Calculated properties

According to PBEsol, Li$_{2}$TaNbO$_{6}$ (R$\bar{3}$) has a calculated smallest direct gap of 2.809 eV.
At the PET-MAD-S 1.6 (machine-learned potential) level, Ga$_{4}$NP$_{3}$ (R3m) shows a shear modulus (Hill average) of 54.80 GPa, a Young's modulus (Hill average) of 137.8 GPa, an elastic constant C11 of 168.1 GPa, an elastic constant C12 of 62.17 GPa, an elastic constant C13 of 45.22 GPa and an elastic constant C33 of 209.3 GPa.
According to MACE-MPA-0 (machine-learned potential), wurtzite AlAs (P63mc) (remark: without LO-TO splitting) has a highest zone-center phonon frequency of 327 cm-1. In experiments on AlAs (zinc blende, F-43m), the highest zone-centre phonon is 363 cm⁻¹ (Raman).
According to PBEsol, B$_{2}$PN (P$\bar{4}$m2) ((001)-plane biaxial strain: -2.4%, cell clamped out of plane) (remark: doubtful: the gap is so narrow that the bands may be inverted) has a mean electron effective mass of 0.18 m_e.